| formula | symmetry | system | observed | functional | remark | result |
|---|---|---|---|---|---|---|
| InO$_6$Sb$_3$ | Ia$\bar{3}$ | - | - | r²SCAN+rVV10 | - | density 5.74 g/cm³; energy above competing phases 269 meV/atom; cohesive energy 4.11 eV/atom |
| cesium plutonium oxide CsPuO$_4$ | P2$_1$/c | temperature: 300, mass of: Cs, mass: 204.0 | - | Boltzmann equation in PET-OMat, on a structure that the potential relaxed and DFT didn't, with Cs's mass set to 204 | without scattering by spins | mean lattice thermal conductivity at 300 K by the Boltzmann equation in a learned potential, with one element's mass changed 1.03 W/(m K); lattice thermal conductivity in its best direction at 300 K by the Boltzmann equation in a learned potential, with one element's mass changed 1.48 W/(m K); lattice thermal conductivity in its worst direction at 300 K by the Boltzmann equation in a learned potential, with one element's mass changed 0.29 W/(m K); ratio of the best direction's lattice thermal conductivity to the worst's at 300 K by the Boltzmann equation in a learned potential, with one element's mass changed 5.17; mean lattice thermal conductivity with one isotope of each element at 300 K by the Boltzmann equation in a learned potential, with one element's mass changed 1.03 W/(m K); lattice thermal conductivity along a at 300 K by the Boltzmann equation in a learned potential, with one element's mass changed 0.29 W/(m K) |
| lithium beryllium arsenide LiBeAs | P4/nmm | - | - | r²SCAN | - | bulk modulus 57 GPa |
| HPC-Bi$_2$O$_3$ | - | - | - | r²SCANh | - | electronic permittivity 6.66; lowest optical vibration at Γ -88 cm⁻¹; highest vibration at Γ, with the longitudinal shift 630 cm⁻¹ |
| ordered Hf$_{0.25}$Zr$_{1.75}$O$_3$S | P222$_1$ | - | - | r²SCAN | - | formation energy -3.24 eV per atom |
| cobalt rhodium oxide CoRh$_3$O$_6$ | R3 | - | - | r²SCAN | - | density 7.67 g/cm³; energy above competing phases 31 meV/atom; cohesive energy 4.77 eV/atom |
| Li2BC5 | Cmcm | - | - | r²SCAN | - | formation energy -0.15 eV per atom |
| (11$\bar{2}$8) B$_2$CHf$_2$ surface | P6$_3$/mmc | - | - | r²SCAN | - | surface energy 3.10 J/m² |
| tetragonal SeTl | I4/mcm | - | band gap = 0.74 eV (298 K) | HSE | - | computed band gap 0.48 eV |
| ordered Co$_2$Sn$_3$Te$_{1.5}$S$_{1.5}$ | R$\bar{3}$ | - | - | r²SCAN | - | volume 21.5 Å³ per atom |
| Ba3Bi4 | Fdd2 | - | - | HSE | - | computed band gap 0.48 eV |
| Cs$_2$GeO$_4$Sr | P2$_1$/c | temperature: 300 | - | Boltzmann equation in PET-MAD, on a structure that the potential relaxed and DFT didn't | - | mean lattice thermal conductivity at 300 K by the Boltzmann equation in a learned potential 0.76 W/(m K); lattice thermal conductivity in its best direction at 300 K by the Boltzmann equation in a learned potential 0.80 W/(m K); lattice thermal conductivity in its worst direction at 300 K by the Boltzmann equation in a learned potential 0.74 W/(m K); ratio of the best direction's lattice thermal conductivity to the worst's at 300 K by the Boltzmann equation in a learned potential 1.09; mean lattice thermal conductivity with one isotope of each element at 300 K by the Boltzmann equation in a learned potential 0.76 W/(m K); mean width of the phonons, as a share of their frequency, at 300 K by the Boltzmann equation in a learned potential 4.53 % |
| 2H-MoS$_2$ | P6$_3$/mmc | - | volume = 17.86 Å³/atom (diffraction) | r²SCAN+D4 | - | volume 18.3 Å³ per atom |
| Mg5SnO4(BO3)2 | P2/m | - | - | r²SCAN | - | density 3.93 g/cm³; energy above competing phases 46 meV/atom; cohesive energy 5.63 eV/atom |
| magnesium rhodium iridium sulfide MgRhIrS$_4$ | Imma | temperature: 300 | - | Boltzmann equation in r²SCAN | - | mean lattice thermal conductivity in r2SCAN at 300 K 23.8 W/(m K); lattice thermal conductivity in its worst direction at 300 K by the Boltzmann equation in r2SCAN 21.99 W/(m K); ratio of the best direction's lattice thermal conductivity to the worst's at 300 K by the Boltzmann equation in r2SCAN 1.22; mean width of the phonons, as a share of their frequency, at 300 K by the Boltzmann equation in r2SCAN 0.40 %; share of the lattice thermal conductivity that is tunnelling between modes at 300 K by the Boltzmann equation in r2SCAN 0.49 % |
| delafossite AgO$_2$Sc | - | - | optical gap = 3.8 eV (powder, diffuse reflectance) | DD-r²SCANH with spin-orbit coupling | - | computed band gap 3.99 eV |
| thallium thulium sulfide TlTmS$_2$ | R$\bar{3}$m | - | - | full matrix elements in PBEsol, on HSE06's bands | - | hole mobility from full matrix elements 83 cm²/(V s) |
| Ni3Pt3Rh4Ir2O18 | P3 | - | - | Meep, on r²SCAN+U with the gap of HSE06 | - | wire-grid extinction ratio at 365 nm 30.7 dB; wire-grid transmittance at 365 nm 65 % |
| O$_4$SbSc | I$\bar{4}$m2 | - | - | r²SCAN, quasi-harmonic to first order | - | mean linear thermal expansion at 300 K by r2SCAN 2.6 10⁻⁶/K; mean linear thermal expansion from 300 to 1000 K by r2SCAN 4.0 10⁻⁶/K; mean Grüneisen parameter at 300 K by r2SCAN 0.55; thermal pressure coefficient at 300 K by r2SCAN 1.24 MPa/K |
| NiPt3O4 | Fmmm | temperature: 300 | - | Boltzmann equation in PET-OMat, on a structure that the potential relaxed and DFT didn't | - | share of the lattice thermal conductivity that is tunnelling between modes at 300 K by the Boltzmann equation in a learned potential 0.21 %; share of the heat-carrying phonons' scattering that is by four-phonon collisions at 300 K by the Boltzmann equation in a learned potential 13.3 %; free path beyond which half of the heat is carried at 300 K by the Boltzmann equation in a learned potential 150.3 nm; lattice thermal conductivity along a at 300 K by the Boltzmann equation in a learned potential 42.39 W/(m K); lattice thermal conductivity along b at 300 K by the Boltzmann equation in a learned potential 78.21 W/(m K); lattice thermal conductivity along c at 300 K by the Boltzmann equation in a learned potential 51.03 W/(m K) |
| SrW2O6 | C2/m | - | - | r²SCAN+U | - | free path beyond which half of the heat is carried at 300 K by the Boltzmann equation in r2SCAN+U 22.4 nm; share of the heat-carrying phonons' scattering that is by four-phonon collisions at 300 K by the Boltzmann equation in r2SCAN+U 6.2 % |
| WRe intermetallic | P4/nmm | (110) facet | - | GGA-PBEsol | - | surface energy 3.30 J/m² |
| Ba$_3$GeMgN$_4$ | Pnna | - | - | r²SCAN | - | formation energy -0.78 eV per atom |
| Y7Ta3O18 | P-1 | - | - | r²SCANh | - | electronic permittivity 4.21; lowest optical vibration at Γ -175 cm⁻¹; highest vibration at Γ, with the longitudinal shift 874 cm⁻¹ |
| AcBeSi | P63/mmc | - | - | r²SCAN | - | density 6.52 g/cm³; energy above competing phases 5 meV/atom; cohesive energy 4.49 eV/atom; states at Fermi level 0.41 per eV per atom |
| CaPb$_5$ intermetallic | P$\bar{3}$m1 | (20$\bar{2}$1) facet | - | r²SCAN | - | work function 3.68 eV |
| Hg2Sn17 | Fd-3m | - | - | HSE | - | computed least direct gap 1.34 eV |
| cubic antiperovskite IK$_3$O | - | temperature: 900, bands: hse06, carriers: holes, doping: 19 | - | phonons at Γ and the response to a field (r²SCAN) | - | static permittivity, as AMSET was given it 8.1; polar phonon's effective energy 29 meV |
| Mg$_3$Rh$_4$Al intermetallic | Im$\bar{3}$m | (310) facet | - | r²SCAN | - | surface energy 2.04 J/m² |
| Li3Ru4O8 | R3m | - | - | r²SCAN | - | formation energy -1.34 eV per atom |
| GeSiB2As4O13 | P1 | - | - | HSE | - | electronic permittivity 2.38; lowest optical vibration at Γ 18 cm⁻¹; highest vibration at Γ, with the longitudinal shift 1447 cm⁻¹ |
| B$_4$Ba$_3$Be$_4$O$_{21}$Si$_4$ | Pmn2$_1$ | - | - | r²SCAN, of the electrons alone, at long wavelengths | - | birefringence 0.011; refractive index 1.731 |